First-principles data

| crystal | space group | case | expt. | theory | remark | calculated band gap [eV] |
|---|---|---|---|---|---|---|
| ordered AlAs0.5Sb0.5 | Amm2 | - | - | N12-SX | - | 0.0 |
| Mg3 Ru2 Y4 | P2/m | - | - | AM05 | - | 0.0 |
| Ge1 Mn3 | P6_3/mmc | - | Ge1 Mn3 (phase not stated): band gap = 0 eV (a metal, no gap) | HISS | - | 0.0 |
| Hg1 O2 Sr1 | - | (11-20) film, ca. 12 Å thick, outermost mercury exchanged for cadmium | - | optB88-vdW | - | 2.0 |
| Al1 Pd1 Rh1 Zn1 | P4mm | (110)-oriented surface, 6.4 Å thick film | - | HSE06 | - | 0.0 |
| Cu1 Sc2 Y1 | Cmcm | (110)-oriented surface, 12.7 Å thick film | - | HSE06 | - | 0.0 |
| ordered HgSe0.5Te0.5 | Pmn2_1 | (110)-oriented surface, 12.0 Å thick film | - | HSE06 | - | 1.8 |
| Au1 In2 Ni2 | P4/mbm | - | - | HSE06 | - | 0.0 |
| Al2 Cu1 | - | (010) film, approximately 8 Å thick, {110} in cubic notation, with ruthenium replacing the outermost copper | - | rev-vdW-DF2 | - | 0.0 |
| GdNbO4 (gadolinium niobate) | I4_1/a | (101)-oriented surface, 14.2 Å thick film | bulk GdNbO4 (monoclinic fergusonite, C2/c): band gap = 4.93 eV (powder, UV-vis diffuse reflectance) | HSE06 | doubtful: the cells may differ in a second way, such as a distortion that only some of them made, so their differences needn't come from the stated change | 5.2 |
| MgZn5STe3Se2 | Pm | - | - | HSE06 | - | 2.0 |
| B2 Ba2 Ni1 O6 | C2/m | (100)-oriented surface, 12.3 Å thick film | - | N12-SX | - | 3.5 |
| Cl3 Rb1 Sr1 | Pnma | (100)-oriented surface, 7.9 Å thick film | - | r2SCAN | - | 5.4 |
| Al2 O11 Sn4 | P-1 | - | - | mBJ | - | 3.6 |
| PdSnS4 | P2/m | sheet, 2 layers | - | HSE06+D3 | - | 1.7 |
| Al1 As4 In4 P1 | I-4m2 | (100)-oriented surface, 8.4 Å thick film | - | HSE06 | - | 1.7 |
| Cs3AgF4 | Immm | (100) surface, 8.1 Å film | - | HSE06 | - | 3.5 |
| Au1 Mg1 Pd1 Zn1 | - | (110) film, ca. 13 Å thick, outermost gold exchanged for copper | - | BEEF-vdW | - | 0.0 |
| Cd3 Se1 Te4 Zn2 | I-4m2 | (100)-oriented surface, 6.6 Å thick film | - | HSE06 | - | 2.0 |
| Cu2 Nb1 | I4/mmm | - | - | LDA | - | 0.0 |
| Fe2P2O7 (ferrous pyrophosphate) | C2/m | - | - | optPBE-vdW | - | 0.3 |
| Ir2 Ni1 | Immm | (110)-oriented surface, 13.0 Å thick film | - | PBEsol | - | 0.0 |
| Bi2 O7 Si2 | C2/m | - | - | evGW@r2SCAN | - | 4.3 |
| HfTiMoCu | P4mm | (110) surface, 4.6 Å film | - | HSE06 | - | 0.0 |